Computed values

ordered Ga0.2Al0.8As (I-4m2) by PET-OMAD-S (machine-learned potential) => ΔEf -0.41 eV/atom
ordered Mg0.5Cd0.25Zn0.25O (P3m1), +2.4% biaxial strain in the (0001) plane, other dimensions held by HSE => electron band mass 0.33 m₀
AgCoF4 (Cmmm) by PBEsol+DMFT => maximum PM-phase persistent d-shell moment 2.856 μ_B, max. instantaneous d moment 2.883 μ_B
ErNiSb (F-43m), on the lattice of ErNiBi by N12 => density of states N(E) averaged over approximately EF ± 0.2 eV 2.868 states/eV per atom, average Fermi velocity 0.651 10⁵ m/s, DOS spin polarization near EF -88.53 %, max. atomic spin moment ms 2.480 μ_B
La2Co2Pb (R-3m) by r²SCAN => ΔEf 0.13 eV/atom
Ba3As2S8 (P-3m1), -1.5% biaxial strain in the (0001) plane by r²SCAN => out-of-plane strain ε⊥ for the (0001) orientation 0.473 %
alpha-NaHg by LDA => density of states N(E) averaged over approximately EF ± 0.2 eV 0.365 states/eV per atom
bcc molybdenum, -1.2% uniaxial strain along [001] by AM05 => mean atomic volume 15.2 Å³/atom; vs observed: unstrained Mo (Im-3m): volume 15.57 Å³/atom (diffraction)
PbSnCdSe3 (P2_1/m) by HSE => theoretical direct band gap 1.345 eV
PbSn2Se3 (Immm), +2.25% biaxial strain in the (001) plane by optPBE-vdW => ΔE vs. the undeformed cell 7.197 meV per atom, average in-plane normal stress (+ tensile, − compressive) 1.782 GPa
Ti2Nb3Cu5 (P4/mmm) by GGA-PBEsol => compression modulus 164 GPa
Cs2RuI6 (Fm-3m), on the lattice of Rb2RuI6 by MS2 => max. atomic spin moment ms 1.360 μ_B
Ba2Au2Zn (C2/m) by WC => density of states N(E) averaged over approximately EF ± 0.2 eV 0.637 states/eV per atom
CoAg2CuIn2 (P3m1) by r²SCAN => mean atomic volume 16.9 Å³/atom
Sr4AuZn3 (Pmm2), -1% biaxial strain in the (001) plane by r2SCAN+D4+SOC => theoretical VBM–CBM gap 0.00 eV
TaRh4Al5 (P4/mmm) by PET-OMAD-S (machine-learned potential) => lowest zone-center optical phonon frequency (negative if imaginary) 70.35 1/cm
Zn4STe3 (P3m1) by PET-OMat-S (machine-learned potential) => VRH shear modulus G 21.76 GPa, Young's modulus E in the Hill approximation 56.32 GPa, elastic stiffness constant C11 75.27 GPa, elastic stiffness constant C12 35.39 GPa, elastic stiffness constant C13 23.10 GPa, elastic stiffness constant C33 97.09 GPa
BaNa2SiS3Se (P1) by GGA-PBEsol (remark: doubtful: it relaxed to a cell whose proportions differ from the given one's by over 8%) => theoretical VBM–CBM gap 2.62 eV
Ba4As2S (Fd-3m) by HSE => mean atomic volume 44.0 Å³/atom
MgAuCl3 (R-3), on the lattice of MgAgCl3 by B3LYP => theoretical direct band gap 4.032 eV
Pb5SnS6 (P2/m), at 4.5 GPa by r²SCAN => mean atomic volume 24.6 Å³/atom
HfWO5 (C2/m), Cm order with 86% unlike pairs by r²SCAN => theoretical VBM–CBM gap 2.57 eV
alpha-Bi2O3 (P21/c), +3% biaxial strain in the (001) plane by HSE => theoretical VBM–CBM gap 3.34 eV; vs observed: unstrained Bi2O3 (α, monoclinic, P21/c): band gap 2.8 eV
Fe4TiSi3 (P4/mmm), -2% biaxial strain in the (001) plane by MACE-MPA-0 (machine-learned potential) => mean atomic volume 10.6 Å³/atom